Calculated properties

Task: estimate the r2SCAN result for TlLuO2 (space group R-3m).
Answer: enthalpy of formation -2.6 eV atom⁻¹

Q: What does r2SCAN give for LiLaSn (space group #194)?
A: The G is 29.2 GPa and the modulus of elasticity is 73 GPa.

Q: What does HSE06 give for KFe3O6·2H2O (space group P1)?
A: The Eg (HSE06) is 1.82 eV.

Task: estimate the a Pourbaix diagram (r²SCAN, with tabulated energies of ions and oxides) result for Zr5GeSb3 (space group #193) (pH: 7).
Answer: thermodynamic driving force for aqueous decomposition at pH 7 and a potential of 1.23 V 7.29 eV atom⁻¹, mole fraction of constituent elements other than O and H leached or evolved as gas at 1.23 V, pH 7 33 % and volume of oxygen-bearing solid decomposition products relative to the original volume at 1.23 V and pH 7 1.1

Q: What does PBEsol, harmonic give for RhSn4 (space group #141)?
A: The lowest zone-centre optic phonon wavenumber calculated with PBEsol (negative when imaginary) is -28 1/cm, the ω_max(Γ) (PBEsol, no NAC) is 176 1/cm, the lowest cell-doubling zone-boundary phonon frequency from PBEsol (imaginary frequencies given as negative) is -11 1/cm, the PBEsol minimum phonon frequency ω_min (negative if imaginary, otherwise set to 0) is -28 1/cm and the ω_max (PBEsol phonons) is 182 1/cm.

Task: estimate the HSE06 result for PbAu2S2 (space group #15).
Answer: calculated smallest direct band-gap energy Eg,dir 1.74 eV

Q: What does HSE06 give for Be2SeS (space group #122)?
A: The total magnetic moment per atom is 0.0 μB/atom.

Q: What does optB86b-vdW give for cesium hexabromopalladate(IV) (space group #164) (remark: the crystal is unstable)?
A: The reaction energy for loss of bromine as a solid is 0.27 eV per Br atom.

Measurements on MnSeO3 (P21/c) find a volume of 14.35 Å³/atom (293 K, diffraction).
Task: estimate the r²SCAN+U result for manganese selenite (space group #14).
Answer: V/N 15 Å³/atom

Task: estimate the HSE06 result for Li4PbO4 (space group P-43m).
Answer: total magnetic moment per atom 0.0 μB/atom

As measured, SeO2 (downeyite, P42/mbc) has a density of 4.15 g/cm³.
Q: What does r²SCAN+rVV10 give for γ-selenium dioxide?
A: The ρ is 4.42 g cm⁻³, the energy relative to the most stable decomposition products is 5 meV/atom and the cohesive energy per atom is 3.55 eV atom⁻¹.

Experimentally, SbSI (Pnma) has a band gap of 1.9 eV (powder, room-temperature diffuse reflectance).
Task: estimate the HSE06 result for SbSI (space group R-3m).
Answer: calculated Eg 1.7 eV

Task: estimate the r2SCAN result for FeCo5Si2 (space group #123).
Answer: total magnetic moment per atom 1.2 μB/atom

Q: What does r²SCAN+U+rVV10 give for K3Mn2Br7 (space group #173) (remark: the magnetic order is undecided)?
A: The maximum on-site magnetic moment is 4.56 μB, the μ0M is 0.15 T and the ferromagnetic stabilization energy relative to the lowest competing magnetic order is -7 meV per magnetic atom.

Q: What does PBE give for NaLiCoF4 (space group #63)?
A: The enthalpy of formation is -2.3 eV atom⁻¹.

Q: What does r2SCAN give for WBe2B2 (space group #139)?
A: The enthalpy of formation is -0.1 eV atom⁻¹.

Task: estimate the r2SCAN result for Mg4MnO5 (space group #87).
Answer: G 114 GPa and modulus of elasticity 278 GPa

Q: What does r²SCAN+U give for Ca2MnTeO6 (space group R-3)?
A: The V/N is 12 Å³/atom.

Q: What does PBE give for Fe6GaAs (space group #123)?
A: The maximum on-site magnetic moment is 2.56 μB, the μ0M is 1.42 T, the absolute value of the spin polarization at EF is 17 % and the ferromagnetic stabilization energy relative to the lowest competing magnetic order is 86 meV per magnetic atom.

Task: estimate the r2SCAN result for Co6PdPt (space group #51).
Answer: V/N 12 Å³/atom

Q: What does diffusion Monte Carlo on cohesion (with LDA's fixed nodes, against r²SCAN+rVV10) give for lithium barium fluoride (space group #221)?
A: The DMC correction to E_coh is -0.11 eV atom⁻¹.

Q: What does r2SCAN give for CeNiB4 (space group #65)?
A: The G is 143 GPa and the modulus of elasticity is 346 GPa.

Experimentally, CeAlGe (I41md) has a saturation moment per atom of 0.4 μB (in a saturating field, along c, 1.8 K, vibrating-sample magnetometry at 140 kOe).
Task: estimate the r2SCAN result for CeAlGe (space group #109) (remark: the magnetic order is undecided).
Answer: maximum on-site magnetic moment 0.97 μB, μ0M 0.18 T, absolute value of the spin polarization at EF 22 % and ferromagnetic stabilization energy relative to the lowest competing magnetic order 1 meV per magnetic atom

Task: estimate the PBE result for TlLu(PO4)2 (space group #12) (compare: mixture).
Answer: PBE band gap 1.90 eV

Task: estimate the r2SCAN result for lanthanum cobalt manganite (space group #11).
Answer: enthalpy of formation -2.8 eV atom⁻¹

Q: What does r²SCAN+rVV10 give for Mn2SnS4 (space group #65)?
A: The maximum on-site magnetic moment is 4.30 μB, the μ0M is 0.00 T and the ferromagnetic stabilization energy relative to the lowest competing magnetic order is -101 meV per magnetic atom.

Q: What does r2SCAN give for cesium metaphosphate (space group #57)?
A: The total magnetic moment per atom is 0.0 μB/atom.

Task: estimate the r²SCAN+U result for ScMoF6 (space group Fm-3m).
Answer: enthalpy of formation -3.5 eV atom⁻¹

Task: estimate the HSE06+D3 result for PdPtBr4 (space group #15).
Answer: enthalpy of formation -0.4 eV atom⁻¹

Task: estimate the r2SCAN result for Na2VTeO6 (space group Ima2).
Answer: V/N 13 Å³/atom

Task: estimate the PBE result for Cu2MnAl Heusler alloy (space group Fm-3m) (transition: Curie).
Answer: magnetic disordering energy 130 meV per spin, ratio of spin-disordered to spin-ordered local moment magnitude 100 % and pressure change ΔP induced by magnetic disorder 0.4 GPa

Q: What does r²SCAN+rVV10 give for KTiF4 (space group #63)?
A: The V/N is 15 Å³/atom.